trigonal Al3As2Sb (P3m1), -1% biaxial strain in the (0001) plane by PBEsol → lowest zone-centre optic mode frequency (negative when imaginary) 49.51 cm-1, average lattice thermal conductivity at 300 K 30.50 W/(m K), phonon thermal conductivity perpendicular to the c-axis at 300 K 33.91 W/(m K), κ_L along the c axis at 300 K 23.67 W/(m K), isotropic average of the lattice thermal conductivity tensor at 300 K in the absence of isotopic disorder 30.80 W/(m K)
tetragonal BaIrGe3 (I4mm) by MS2 (remark: doubtful: it includes the strain energy of another functional's geometry) → ΔE_f -0.5 eV per atom
rhombohedral Na3MnH6 (R-3) by vdW-DF-cx → largest local magnetic moment (spin contribution) 1.946 μB
tetragonal BaMg2ZnGa (I4mm) by HSE06 → average volume per atom 26 Å³ per atom
Ti6IrBi (Pm-3), +1% biaxial strain in the (001) plane by PBEsol → DOS within ~0.2 eV of E_F 1.107 states/eV per atom, elastic strain energy 2.610 meV atom⁻¹, average of the two in-plane principal stresses (tension taken as positive) 2.442 GPa
tetragonal LaNiBi2 (P4/nmm) by PBEsol → average volume per atom 25 Å³ per atom
tetragonal W2MoSi (P42/mmc), on the lattice of V2MoSi by r²SCAN → electron-phonon resistivity at 300 K 9 μΩ-cm
ScTaO4 (Cmc21) by HSE06 → calculated direct gap E_g,dir 5.143 eV
BaAgZnAl2 (Imm2) by PBEsol → calculated band gap 0.0 eV
rock salt ZnO, +0.5% uniaxial strain along [001] by AM05 → lowest zone-centre optic mode frequency (negative when imaginary) 190.4 cm-1
AuCoS2 (P63/mmc) by PBEsol (remark: without LO-TO splitting) → highest optical phonon frequency at Γ 439 cm-1
monoclinic Cd2PCl2 (C2/m) by r²SCAN (remark: without LO-TO splitting) → highest optical phonon frequency at Γ 465 cm-1
Ba4Hf3O10 (I4/mmm), +0.75% shear strain between [100] and [001] by PET-OMat-S (machine-learned potential) → elastic strain energy 0.176 meV atom⁻¹, shear stress component 0.478 GPa
triclinic ordered CuGa0.5Al0.5SeS (P1) by r²SCAN → m_e* 0.17 m_e
tetragonal ScZr2MgN (P4/mmm), +2.4% biaxial strain in the (001) plane by HISS → calculated band gap 0.0 eV
rhombohedral Ti2IrN (R-3m) by HISS → DOS within ~0.2 eV of E_F 0.489 states/eV per atom, mean Fermi speed 5.253 10⁵ m/s
KAuSe2O8 (P-1), on the lattice of RbAuSe2O8 by PBEsol (remark: without LO-TO splitting) → highest optical phonon frequency at Γ 940 cm-1
Sr2CaO3 (P-3m1) by GW (G0W0@HSE06) → calculated band gap 5.7 eV
orthorhombic ordered Ba0.5Sr0.5PtGe3 (Amm2) by MS-PBEl → calculated band gap 0.0 eV
orthorhombic CsPbBr3, +0.8% uniaxial strain along [010] by PBEsol → average volume per atom 37 Å³ per atom; vs observed: unstrained CsPbBr3 (Pnma): volume = 39.66 Å³/atom (293 K, diffraction)
Zr2AgAl3 (R-3m) by PBEsol → ΔE_f -0.5 eV per atom
Zn4O3S (I-42m), at 12 GPa by vdW-DF-cx → average volume per atom 12 Å³ per atom
rhombohedral Na2AgTlBr6 (R3) by LDA → ΔE_f -1.1 eV per atom
MnRu2Sn (P4/mmm) by PBEsol → DOS within ~0.4 eV of E_F 0.493 states/eV per atom, spin polarization near the Fermi level 52.48 %, highest Γ-point phonon frequency of the simulation cell 289.2 cm-1, largest local magnetic moment (spin contribution) 3.233 μB; vs observed: MnRu2Sn (Fm-3m): ordered moment = 3.4 μB (for Mn, 15 K, neutron powder diffraction)